DFT results

[r2SCAN] Ru3Zn (space group #44): average DOS within approximately ±0.2 eV of the Fermi level = 0.950 states/eV per atom, Fermi velocity averaged over the Fermi surface = 3.144 10⁵ m/s
[PBEsol] beta-TaNO, +1.5% shear strain between [001] and [010]: calculated band gap = 1.88 eV; vs expt.: unstrained TaNO (P21/c): band gap 2.5 eV
[PBEsol] bcc vanadium, -1% biaxial strain in the (111) plane: volume per atom = 12.9 Å^3/atom; vs expt.: unstrained V (Im-3m): volume 13.78 Å³/atom (diffraction)
[vdW-DF-cx] PdAg2F5 (space group #12): average DOS within approximately ±0.2 eV of the Fermi level = 0.148 states/eV per atom
[PBEsol] Pb3Nb2ZrO9 (space group #164): lowest zone-center optical phonon frequency (negative if imaginary) = -56.69 cm-1
[r2SCAN] In7Te10 (space group #155), at 6 GPa: harmonic mean of the directional hole effective masses = 1.282 m0
[LDA] Y3PdNiCuSi3 (space group P-6): calculated band gap = 0.00 eV
[r2SCAN] LaGd5IrSe2 (space group Amm2): volume per atom = 26.2 Å^3/atom
[r2SCAN+SOC] SrLaRu2Ge2 (space group P4mm) (remark: doubtful: it includes the strain energy of another functional's geometry): E_form = -0.63 eV/atom
[SevenNet-l3i5 (machine-learned potential)] cobalt metagermanate (CoGeO3) (space group #155): G_Hill = 59.62 GPa, Young's modulus E in the Hill approximation = 161.6 GPa, elastic tensor component C11 = 281.7 GPa, elastic tensor component C12 = 174.4 GPa, elastic tensor component C13 = 119.9 GPa, elastic tensor component C33 = 289.4 GPa
[PET-OMat-S (machine-learned potential)] Lu6MnAs2 (space group #189): volume per atom = 23.2 Å^3/atom
[HSE06] SnC (space group P3m1): E_form = 0.77 eV/atom
[HSE06] Mg2Cd3S3Se2 (space group Imm2), +1% uniaxial strain along [001]: volume per atom = 25.7 Å^3/atom
[PBEsol] SrCa2Sc4O9 (space group #155): volume per atom = 13.0 Å^3/atom
[RPA@PBEsol] TiS (space group P63/mmc) (remark: doubtful: it includes the strain energy of another functional's geometry): E_form = -1.61 eV/atom; vs expt.: formation enthalpy -65 kcal/mol (298 K)
[DD-r2SCANH] hexagonal delafossite ScCuO2, +1.2% shear strain between [1-100] and [11-20]: calculated band gap = 3.97 eV; vs expt.: unstrained ScCuO2 (phase not stated): band gap 3.5 eV